DFT results

1. Li2PbNAs (space group P4/mmm, #123), biaxially strained by -1% in the (001) plane: DFT-LDA mean atomic volume 15 Å3/atom
2. BN (space group P-6m2, #187): HSE06@PBE calculated direct gap Eg,dir 5.803 eV; vs measured: BN (hexagonal (layered), P63/mmc): smallest direct gap 6.42 eV (film, 300 K, photocurrent excitation spectroscopy)
3. Cu2In2S3Se (space group C2, #5): GGA-PBEsol (remark: without LO-TO splitting) highest-frequency Γ mode without LO–TO splitting 311 1/cm
4. TaNb3AsP3 (space group Pmm2, #25): MACE-MPA-0 (machine-learned potential) mean atomic volume 16 Å3/atom
5. CaF2 (space group P42/mnm, #136), biaxially strained by +1.2% in the (001) plane: GW (G₀W₀@PBEsol) calculated bandgap 10.3 eV; vs measured: unstrained CaF2 (Fm-3m): band gap 12.0 eV (298 K)
6. Cu3Au-type Pt3Sn: PET-OMat-S (machine-learned potential) polycrystalline longitudinal sound velocity 3.915 km s⁻¹, transverse acoustic velocity vT in polycrystalline form 1.774 km s⁻¹, Debye temperature from elastic constants 232.8 K
7. W2SeTe3 (space group P3m1, #156), biaxially strained by -1.6% in the (0001) plane: PBE+D3(BJ) calculated direct gap Eg,dir 1.098 eV
8. Fe3CoNi2 (space group P3m1): GGA-PBEsol electronic DOS in a window of about ±0.2 eV centered on the Fermi energy 1.340 states/eV per atom, spin polarization around the Fermi energy 3.51 %, maximum atom-resolved spin moment 2.186 μ_B
9. Hf5GaSn3 (space group P63/mcm, #193), uniaxial strain ∥ [1-100]: -0.5%: GGA-PBEsol calculated bandgap 0.0 eV
10. Co3Ag2Cu (space group P3m1), -1.6% biaxial strain in the (0001) plane: MACE-MPA-0 (machine-learned potential) mean atomic volume 13 Å3/atom
11. Ga4P3As (space group P-4m2, #115): GFN1-xTB (tight binding) mean atomic volume 23 Å3/atom
12. Bi2Sb2S3Te3 (space group R3m), +3% biaxial strain in the (001) plane: PBE+D3(BJ) strain along the (001) plane normal -3.425 %